Simulation summary

PBEsol gives Ag4OS in P-43m a mean atomic volume of 20.9 A^3/atom.
PBE predicts that RbYTe2 in P63/mmc has a mean atomic volume of 38.1 A^3/atom.
r2SCAN gives Au2NiAg in F-43m a mean atomic volume of 15.8 A^3/atom.
PBEsol gives PbAl2HfO6 in P4/mmm a mean atomic volume of 10.1 A^3/atom.
PBEsol gives CuLi2Sb in Fm-3m a mean atomic volume of 15.3 A^3/atom.
EAM (force field) gives Fe2PtPd in I4/mmm a mean atomic volume of 13.0 A^3/atom.
r2SCAN predicts that Cd5ZnO6 in P-3m1 (at 20 GPa) has a mean atomic volume of 11.4 A^3/atom.
Experimentally, Nb (Im-3m) has a volume of 17.98 Å³/atom (diffraction). PET-OMAD-S (machine-learned potential) predicts that Nb in Im-3m has a mean atomic volume of 17.5 A^3/atom.
LDA predicts that Pb2AlTaO6 in P4/mmm has a mean atomic volume of 11.9 A^3/atom.
AM05 predicts that In3PAs2 in P3m1 has a mean atomic volume of 27.9 A^3/atom.
As measured, TiS (R-3m) has a volume of 14.86 Å³/atom (diffraction). PBE gives TiS in P-6m2 a mean atomic volume of 14.9 A^3/atom.
PET-OMat-S (machine-learned potential) gives SrCaRu2O6 in I-42m (-1.5% uniaxial strain along [110]) a mean atomic volume of 12.0 A^3/atom.
r2SCAN predicts that CdNi2O4 in Fd-3m (without spin polarization) has a mean atomic volume of 10.8 A^3/atom.
PBE predicts that CoIr in P4mm has a mean atomic volume of 12.8 A^3/atom.
PET-MAD-S 1.6 (machine-learned potential) gives TiMoSi4 in Amm2 a mean atomic volume of 13.8 A^3/atom.
PET-OMat-S (machine-learned potential) predicts that ScNbMnCo in P4mm has a mean atomic volume of 14.9 A^3/atom.
Experiment gives unstrained TaV2 (Fd-3m) a volume of 15.29 Å³/atom (diffraction). PET-OMAD-S (machine-learned potential) gives C15 Laves phase TaV2 ((001) biaxial strain, ε = +3.6%) a mean atomic volume of 15.0 A^3/atom.
PBE+D3(BJ) gives SnPtSSe3 in P3m1 a mean atomic volume of 21.9 A^3/atom.
PBEsol predicts that BaPbTi2O6 in I4mm (+1% biaxial strain in the (110) plane) (remark: doubtful: it relaxed to a cell whose proportions differ from the given one's by over 8%) has a mean atomic volume of 13.0 A^3/atom.
optB88-vdW gives C15 KBi2 a mean atomic volume of 37.3 A^3/atom.
rVV10 gives SnWS2Se2 in Cm a mean atomic volume of 24.1 A^3/atom.
PET-OMat-S (machine-learned potential) gives Nb2Zr2N3 in I4/mmm a mean atomic volume of 12.9 A^3/atom.
PBE gives Li2TaNbO6 in R-3 (+1.5% uniaxial strain along [0001]) a mean atomic volume of 10.9 A^3/atom.
PBE gives Sr2Hg4TlIn in R-3m (ε_[0001] = -1.2%, uniaxial) a mean atomic volume of 28.6 A^3/atom.